We ran r²SCAN on MnNiAl (space group P4/mmm, #123) and found that its V/N is 12.4 Å³/atom.
We ran PBE+U on Fe3AlO6 (space group R32, #155) and found that its V/N is 10.0 Å³/atom.
Experimentally, SrTcO3 (perovskite) has a Néel temperature of 1023 K. We ran r2SCAN linear response, Monte Carlo on orthorhombic perovskite SrTcO3 (space group Pnma, #62) (transition: Néel) and found that its AFM transition temperature T_N from linear-response Jij is 791 K.
We ran r2SCAN+U on CsFeF4 (space group P4/mmm, #123) and found that its V/N is 17.0 Å³/atom.
We ran r²SCAN on RbSrAs (space group P4/nmm, #129) and found that its mass per unit volume is 3.46 g/cm³ and its cohesive energy per atom is 2.77 eV per atom.
Measurements on LiMn2O4 (Fd-3m) find a band gap of 1.2 eV. We ran r²SCAN on tetragonal LiMn2O4 and found that its calculated VBM–CBM gap is 0.00 eV.
We ran r²SCAN on BaAl(BO3)F2 (space group P-62c, #190) and found that its net magnetic moment μ is 0.00 μ_B/atom.
In the lab, SrHfO3 (Pnma) shows a band gap of 6.1 eV (film, spectroscopic ellipsometry). When orthorhombic perovskite SrHfO3 (space group Pnma, #62) is calculated with HSE, the calculated min. direct gap is 5.85 eV.
We ran r²SCAN on LiSrFeAs2 (space group P3m1, #156) and found that its epitaxial strain on Ni(111) (best simple symmetry-preserving lattice match) is 1.1 %.
When MnTi2Cl6 (space group C2/c, #15) is calculated with r2SCAN+U, the V/N is 24.3 Å³/atom.
When full-Heusler Ni2MnSb is calculated with GGA-PBE, the mass per unit volume is 8.76 g/cm³, the formation energy with respect to competing phases is 115 meV/atom, the cohesive energy per atom is 4.12 eV per atom and the D(EF) is 0.59 per eV per atom.
When AlOF (space group I4/mmm, #139) is calculated with r²SCAN, the net magnetic moment μ is 0.00 μ_B/atom.